Simulation summary

compound  symmetry  functional  result  experiment
La3AsS6  No. 36  r²SCAN and r²SCAN+rVV10  index of refraction for a-polarized light 2.459; refractive index for light polarized along the b axis 2.468; n (E ∥ c) 2.498  -
NH4BAsO4F  Cc  r2SCAN meta-GGA  RI for light linearly polarised in the direction θ = 13° (from z), φ = 0° (from x) 1.569; RI for light linearly polarised in the direction θ = 77° (from z), φ = 180° (from x) 1.592; refractive index for light polarized along the b axis 1.605  -
In3ZrF7  P1  r²SCAN and r²SCAN+rVV10  RI for light linearly polarised in the direction θ = 54° (from z), φ = 85° (from x) 1.913; RI for light linearly polarised in the direction θ = 49° (from z), φ = −43° (from x) 2.037; RI for light linearly polarised in the direction θ = 61° (from z), φ = −161° (from x) 2.105  -
K2SmP2S7  No. 5  r2SCAN meta-GGA  RI for light linearly polarised in the direction θ = 5° (from z), φ = 180° (from x) 1.851; refractive index for light polarized along the b axis 2.080; RI for light linearly polarised in the direction θ = 85° (from z), φ = 0° (from x) 2.144  -
SrCaB5O9Cl·H2O  P1  r2SCAN meta-GGA  RI for light linearly polarised in the direction θ = 45° (from z), φ = 65° (from x) 1.651; RI for light linearly polarised in the direction θ = 46° (from z), φ = −103° (from x) 1.654; RI for light linearly polarised in the direction θ = 84° (from z), φ = 161° (from x) 1.682  -
BeZnSi2As4  No. 82  r2SCAN meta-GGA  ordinary refractive index 3.197; n (E ∥ c) 3.235  -
RhSF  No. 156  r2SCAN meta-GGA  ordinary refractive index 3.336; n (E ∥ c) 2.015  -
CdSbP  No. 5  r2SCAN meta-GGA  refractive index for light polarized along the b axis 3.592; RI for light linearly polarised in the direction θ = 55° (from z), φ = 0° (from x) 3.838; RI for light linearly polarised in the direction θ = 35° (from z), φ = 180° (from x) 4.404  -
CdAlSbTe  No. 160  r2SCAN meta-GGA  ordinary refractive index 2.973; n (E ∥ c) 3.034  -
InAl2Sb3  No. 9  r²SCAN and r²SCAN+rVV10  RI for light linearly polarised in the direction θ = 39° (from z), φ = 180° (from x) 3.349; refractive index for light polarized along the b axis 3.363; RI for light linearly polarised in the direction θ = 51° (from z), φ = 0° (from x) 3.373  -
MgTa2O6  P321  r2SCAN meta-GGA  ordinary refractive index 2.147; n (E ∥ c) 2.272  MgTa2O6 (P42/mnm): refractive index 2.07 (in the basal plane, direct focusing in a polarizing microscope), refractive index 2.18 (along c, direct focusing in a polarizing microscope)
BaSr3Sb2O  I4mm  r²SCAN and r²SCAN+rVV10  ordinary refractive index 2.753; n (E ∥ c) 2.641  -
BaGa2O4  No. 182  r2SCAN meta-GGA  ordinary refractive index 1.797; n (E ∥ c) 1.780  -
CaLaAsTe  No. 160  r2SCAN meta-GGA  ordinary refractive index 2.974; n (E ∥ c) 2.850  -
W2MoS6  No. 187  r²SCAN and r²SCAN+rVV10  ordinary refractive index 3.647; n (E ∥ c) 2.210  -
RhSi3P3  No. 4  r2SCAN meta-GGA  RI for light linearly polarised in the direction θ = 82° (from z), φ = 0° (from x) 3.825; refractive index for light polarized along the b axis 3.850; RI for light linearly polarised in the direction θ = 8° (from z), φ = 180° (from x) 3.921  -
Ag2Ga2SeS3  No. 5  r2SCAN meta-GGA  RI for light linearly polarised in the direction θ = 82° (from z), φ = 0° (from x) 2.523; refractive index for light polarized along the b axis 2.569; RI for light linearly polarised in the direction θ = 8° (from z), φ = 180° (from x) 2.597  -
BaCa2In6O12  P-6  r2SCAN meta-GGA  ordinary refractive index 2.048; n (E ∥ c) 2.075  -
BaSrW2O8  No. 119  r2SCAN meta-GGA  ordinary refractive index 1.676; n (E ∥ c) 1.765  -
Nb3SBr7  No. 156  r2SCAN meta-GGA  ordinary refractive index 2.639; n (E ∥ c) 2.216  -
Al5C3N  No. 186  r2SCAN meta-GGA  ordinary refractive index 2.501; n (E ∥ c) 2.636  -
Mg4TeSe2S  No. 115  r2SCAN meta-GGA  ordinary refractive index 2.093; n (E ∥ c) 2.094  -
Rb6Si10O23  No. 38  r2SCAN meta-GGA  index of refraction for a-polarized light 1.537; refractive index for light polarized along the b axis 1.543; n (E ∥ c) 1.541  -
BeSnN2  No. 33  r2SCAN meta-GGA  index of refraction for a-polarized light 2.428; refractive index for light polarized along the b axis 2.450; n (E ∥ c) 2.498  -